DFT results

Formula, Space group, System, Method, Result, measured
WMoN, R3m, on the lattice of TaMoN, PBE, "resistivity times mean free path, ρλ (in the basal plane) 9.944 10⁻¹⁶ Ω m²; resistivity times mean free path, ρλ (along c) 14.25 10⁻¹⁶ Ω m²", -
WC-type MoC, -, -, MS2, "resistivity times mean free path, ρλ (in the basal plane) 16.51 10⁻¹⁶ Ω m²; resistivity times mean free path, ρλ (along c) 20.24 10⁻¹⁶ Ω m²", -
Be, "P6_3/mmc, No. 194", -, PBEsol, "resistivity times mean free path, ρλ (in the basal plane) 17.08 10⁻¹⁶ Ω m²; resistivity times mean free path, ρλ (along c) 23.28 10⁻¹⁶ Ω m²; Poisson's ratio (Hill average) 0.055; longitudinal speed of sound in a polycrystal 13.23 km/s; transverse speed of sound in a polycrystal 9.076 km/s; elastic Debye temperature 1480 K", "Poisson's ratio = 0.032 (polycrystal, 295 K), longitudinal speed of sound = 12.6 km/s (hcp), transverse speed of sound = 8.88 km/s (polycrystal, 295 K), Debye temperature = 1440 K (calorimetric, low-temperature limit)"
Ag1 Al2 Ti1, "P-6m2, No. 187", -, PBE, "resistivity times mean free path, ρλ (in the basal plane) 13.03 10⁻¹⁶ Ω m²; resistivity times mean free path, ρλ (along c) 39.63 10⁻¹⁶ Ω m²", -